Compound; Symmetry; System; Method; Remark; Result; expt.
ordered TiSTe0.5Se0.5; -; 2D sheet; CHGNet 0.3.0 (machine-learned potential); doubtful: the cell and its end members may not have kept one structure; enthalpy of mixing from the two-dimensional end members TiSSe and TiSTe of the same structure type -4.188 meV atom⁻¹; -
ordered Rb0.5K0.5Br0.5I0.5 (110); No. 123; 7.1 Å film; DFT-PBE; -; surface formation energy 0.1 J/m²; -
Ni-Cu compound NiCu3; No. 47; (110) face, 6.2 Å film; DFT-PBEsol; doubtful; density of states within about 0.2 eV of the Fermi energy 0.521 states/eV per atom; -
indium monotelluride; No. 194; 2D sheet, 1 layer; PET-OMat-S+D3(BJ) (machine-learned potential); -; cleavage energy E_cl 0.3 J/m²; -
orthorhombic palladium monosilicide; -; neutral missing Pd atom, 32-atom cell, Si-rich; PET-OMat-S (machine-learned potential); -; formation energy E_f 1.0 eV; -
Ru3Pt; Imm2; (100) surface, 5.4 Å film; DFT-PBEsol; -; surface formation energy 3.3 J/m²; -
Ti2Mo2CN3; No. 44; -; MACE-MPA-0 (machine-learned potential); without LO-TO splitting; highest phonon wavenumber at q = 0 (without LO–TO splitting) 523 cm⁻¹; -
Na2Ti2Sb2O; No. 139; substitutional Mg on the Na site, 1 in 10; DFT-PBEsol; -; substitution energy E_sub 0.4 eV; -
C54-titanium disilicide; -; -; DFT-PBE; -; density of states within about 0.2 eV of the Fermi energy 0.366 states/eV per atom; -
zirconium tantalum tin selenide (ZrTaSnSe6); No. 156; neutral Sn-on-Zr antisite, 36-atom cell, from the pure elements; vdW-DF-cx; doubtful: it includes the strain energy of another functional's geometry; formation energy E_f 3.7 eV; -
diruthenium phosphide; No. 62; -; DFT-PBEsol; -; computed E_g 0.0 eV; -
fcc lithium metal; -; -; DFT (LDA); -; K_0 15 GPa; Li (phase not stated): bulk modulus = 11.6 GPa (measurement temperature between 1 and 300 K)
Pb3C2Ge; P3m1; -; WC; -; density of states within about 0.2 eV of the Fermi energy 0.242 states/eV per atom; -
ordered TiSi0.875Ge0.125; No. 12; substitutional As on the Si site (site 2 of 5), 1 in 14; DFT-PBEsol; -; "cell length a 8.618 Å; lattice constant b 7.201 Å; c-axis lattice parameter 7.500 Å; mean distance between the dopant and its 12 nearest neighbours 2.801 Å; per-atom volume change ΔV/V_0 1.506 %"; -
potassium tetrafluoroaluminate (100); No. 119; 11.0 Å film; r2SCAN+rVV10; -; ionisation energy 9.3 eV; -
Bi2TeI; R-3m; -; PBE+D3(BJ); -; "cell length a 4.391 Å; c-axis lattice parameter 52.29 Å"; a = 4.38 Å (XRD)